Calculated properties

At the WC level, MgGeN2 (magnesium germanium nitride) in R3m, No. 160 (biaxially strained by +1.6% in the (0001) plane) shows a volume per atom of 13 Å³ per atom.
At the GGA-PBEsol level, Co2NiCu2Al5 in P4mm shows a volume per atom of 12 Å³ per atom.
According to GGA-PBEsol, Sr3HfTi2O9 in P4/mmm (-0.8% biaxial strain in the (110) plane) has a volume per atom of 12 Å³ per atom.
According to GGA-PBEsol, EuTiO3 in Pm-3m (+0.5% biaxial strain in the (001) plane) has a volume per atom of 12 Å³ per atom. In the lab, unstrained EuTiO3 (Pm-3m) shows a volume of 11.91 Å³/atom (diffraction).
At the GGA-PBE level, zinc-blende aluminum monophosphide in F-43m, No. 216 shows a volume per atom of 21 Å³ per atom.
According to DFT-LDA, Cd2SnGeO6 in R3 (at 8 GPa) has a volume per atom of 11 Å³ per atom.
According to PET-OMat-S (machine-learned potential), ordered Hf0.5Zr0.25Ti0.25O2 in Cmmm, No. 65 (biaxially strained by -2.4% in the (010) plane) has a volume per atom of 12 Å³ per atom.
At the rigid-ion Morse (force field) level, ordered Ba0.5Sr0.5TiO3 in Fm-3m, No. 225 (2.5 GPa) shows a volume per atom of 12 Å³ per atom.
According to GGA-PBEsol, TaCu3Te3Se in R3m, No. 160 (biaxially strained by +1.2% in the (10-10) plane) has a volume per atom of 25 Å³ per atom.
At the r2SCAN meta-GGA level, GaCe2Sb4As in I4mm, No. 107 (biaxially strained by -2.4% in the (001) plane) shows a volume per atom of 24 Å³ per atom.
At the GGA-PBEsol level, La4O4SSe in P2/m, No. 10 (biaxially strained by +2.4% in the (001) plane) shows a volume per atom of 20 Å³ per atom.
At the GGA-PBEsol level, ordered FeS0.5Te0.25Se0.25 in P-6m2, No. 187 shows a volume per atom of 13 Å³ per atom.
According to MACE-MPA-0 (machine-learned potential), NbSc2SrO6 in Pmc21, No. 26 has a volume per atom of 12 Å³ per atom.
At the GGA-PBEsol level, CoFeLa2O6 in P-1, No. 2 shows a volume per atom of 11 Å³ per atom.
According to PET-OMAD-S (machine-learned potential), PtNi3Si4 in Pm, No. 6 has a volume per atom of 13 Å³ per atom.
At the GGA-PBE level, Ni3SO6 in R3, No. 146 (biaxially strained by +1.5% in the (0001) plane) (remark: not the ground state) shows a volume per atom of 10 Å³ per atom.
According to EAM (force field), ZrW2 in Fd-3m has a volume per atom of 19 Å³ per atom. In the lab, it shows a volume of 18.51 Å³/atom (diffraction).
At the r2SCAN meta-GGA level, VFeO3 in R3c, No. 161 (biaxially strained by +1.5% in the (0001) plane) shows a volume per atom of 10 Å³ per atom.
At the GGA-PBEsol level, InLu3N4 in C2/m, No. 12 (C2/m ordering, 46% unlike pairs) shows a volume per atom of 13 Å³ per atom.
According to PET-OMat-S (machine-learned potential), NbPdSi2 in Pmma has a volume per atom of 15 Å³ per atom.
At the GGA-PBEsol level, α-quartz silicon(IV) oxide in P3221, No. 154 (+1% axial strain in the [11-20] direction) shows a volume per atom of 13 Å³ per atom. Experiment gives unstrained SiO2 (P3221) a volume of 13.03 Å³/atom (diffraction).
At the GGA-PBE level, ordered Ga0.75Al0.25As0.25Sb0.75 in P3m1, No. 156 (biaxially strained by -2% in the (10-10) plane) shows a volume per atom of 28 Å³ per atom.
At the SevenNet-0 (machine-learned potential) level, ordered Al0.5Ga0.5P0.25As0.75 in Cm, No. 8 shows a volume per atom of 23 Å³ per atom.
At the DFT-LDA level, ordered Ta0.5Nb0.5N in P4/mmm, No. 123 shows a volume per atom of 10 Å³ per atom.